According to r2SCAN+rVV10, scheelite-type calcium molybdate [I41/a] has a rigidity modulus of 43 GPa and a modulus of elasticity of 110 GPa. As measured, CaMoO4 (I41/a) has a shear modulus of 40 GPa and a Young's modulus of 103 GPa.
According to r2SCAN, the Ni12Pt12Si22BAs(11-1) surface [P1] (non-spin-polarized) has an E_surf of 1.5 J m-2.
At the r2SCAN+U+rVV10 level, the NaNi2AlO6(100) surface [Pnma] (non-spin-polarized) shows an ionization potential (IP) of 5.5 eV.
According to r2SCAN, Mg5RhPd5Bi [Pmmm] has a N(E_F) of 0.34 per eV per atom.
According to r2SCAN, LiLuTe2 [P-3m1] has a bulk elastic modulus of 35 GPa.
According to r2SCAN, HfMoSi2 [Pbam] has a cell volume per atom of 16 Å^3/atom.
According to HSE06, K2LiGdH6 [Fm-3m] has a theoretical band gap of 3.2 eV.
At the r2SCAN level, Cs5As3O10 [P41212] shows a rigidity modulus of 14 GPa and a modulus of elasticity of 35 GPa.
At the r2SCAN+rVV10 level, Ca4As2O [Pnma] shows a cell volume per atom of 28 Å^3/atom.
At the r2SCAN+rVV10 level, the Cs2PtGe2(110) surface [P-1] (remark: perhaps lowered by a distortion) shows an E_surf of 0.4 J m-2.
According to r2SCAN, Ca24Sn3PoO32 [Pm-3m] has a formation enthalpy of -2.9 eV per atom.
At the derived from HSE06, and from the study of self-trapping (r2SCAN, with the carrier's self-interaction removed), with any spin-orbit correction level, Ca5Zn7Mo6O30 [P1] shows a theoretical electron polaron level relative to the valence band maximum, with any spin-orbit correction to E_g of 1.21 eV.
At the r2SCAN+U level, AlWO5 [C2/c] shows a rigidity modulus of 37 GPa and a modulus of elasticity of 88 GPa.
According to HSE06, Ca2Si3O8 [P21/c] has a theoretical minimum vertical gap between the valence and conduction bands of 5.99 eV, a mass per unit volume of 2.26 g/cm3 and a ΔE vs. competing phases of 25 meV/atom.
At the r2SCAN level, Y3SnSe2 [P-3m1] shows a formation enthalpy of -1.6 eV per atom.
According to r2SCAN, La2O2(O2) [C2/m] has a magnetic moment per atom of 0.0 μB per atom.
At the HSE06 level, GaSiAsTe2 [Cc] shows a magnetic moment per atom of 0.0 μB per atom.
According to r2SCAN, Ag32Cu15Ge2O4(PO4)15 [P1] has a cell volume per atom of 13 Å^3/atom.
At the r2SCAN, with faces that a learned potential relaxed and DFT didn't level, La2Co2Si2I [I4/mmm] shows a nanoparticle formation energy ΔE_f at a size of 5 nm, using slab models relaxed only with a machine-learned interatomic potential of -0.740 eV per atom.
At the r2SCAN+U level, VP2O7 [P21/c] shows a cell volume per atom of 15 Å^3/atom. As measured, VP2O7 (P21) has a volume of 12.38 Å³/atom (diffraction).
At the r2SCAN level, Ti7Al13 [P4/mmm] shows a bulk elastic modulus of 113 GPa.
At the HSEsol level, Mg2CdZn2Se5 [Imm2] shows a theoretical band gap of 2.4 eV.
According to r2SCAN, pyrochlore indium disilicate has a bulk elastic modulus of 263 GPa.
According to PBEsol, the Cu4S3(01-18) surface [R-3m] has an E_surf of 0.3 J m-2.